First-principles data

| crystal | space group | case | theory | result | experiment |
|---|---|---|---|---|---|
| rhombohedral NiAg2Mn2O6 | R3, no. 146 | at 4 GPa | GW (G0W0@HSE06) | theoretical energy band gap 3.45 eV | - |
| tetragonal LiSr2CuO4 | P4/mmm, no. 123 | - | SevenNet-l3i5 (machine-learned potential) | V/N 13.5 Å^3/atom | - |
| rock-salt CaO | - | - | MACE-MPA-0 (machine-learned potential) | V/N 14.1 Å^3/atom | volume = 13.91 Å³/atom (diffraction) |
| pentaerythritol (C5H12O4) | - | at 6 GPa | r²SCAN+D3(BJ) | hole eff. mass (directional harmonic avg.) 1.958 mₑ | - |